We ran DFT (LDA) on Sn2PbTe3 [No. 12] and found that its atomic volume is 31.1 Å^3/atom.
We ran DFT (LDA) on rutile TiO2 and found that its atomic volume is 10.1 Å^3/atom. As measured, it has a volume of 10.40 Å³/atom (diffraction).
We ran SevenNet-0 (machine-learned potential) on a neutral P vacancy (next to 2 V) in BiVP2Br2 [No. 6] (24-atom cell, chemical potentials of the pure elements) (remark: doubtful: it includes the strain energy of another functional's geometry) and found that its defect formation enthalpy ΔHf is 0.06 eV.
We ran DFT (LDA) on In2Ga2SSe3 [No. 8] and found that its electron effective mass m* is 0.09 m0.
We ran RPBE+D3 on Mg3Zn2HgO6 [No. 5] and found that its calculated band gap Eg is 1.11 eV.
We ran PBE+D3(BJ) on an As substitutional on Se (site 2 of 3) in WMoSSe3 [No. 156] (substituted fraction x = 1/12) and found that its unit-cell parameter a is 3.256 Å, its unit-cell parameter c is 12.42 Å, its average distance from the dopant site to its 3 nearest neighbors is 2.551 Å and its volume change per atom is -0.791 %.
When a neutral Ca interstitial in CaGa2P2 [No. 194] (30-atom cell, chemical potentials of the pure elements) is calculated with PET-OMat-S (machine-learned potential), the defect formation enthalpy ΔHf is 0.41 eV.
When BiPbP12 [No. 2] is calculated with DFT (PBEsol) (remark: doubtful), the unit-cell parameter c is 7.068 Å.
When N substituting for C (site 3 of 3) in 6H-SiC [P63mc] (1 in 24) is calculated with DFT (PBE), the substitution energy is -0.03 eV.
We ran HSE06@PBE on the (100) Ga3P2As surface [No. 44] (d_slab = 5.8 Å) and found that its CBM depth below vacuum is 4.73 eV.
When the (100) IrO2 surface [No. 136] (d_slab = 4.5 Å) is calculated with BLYP, the surface formation energy is 1.70 J/m².
We ran DFT (PBE) on In3AlO6 [No. 8] and found that its calculated band gap Eg is 1.19 eV.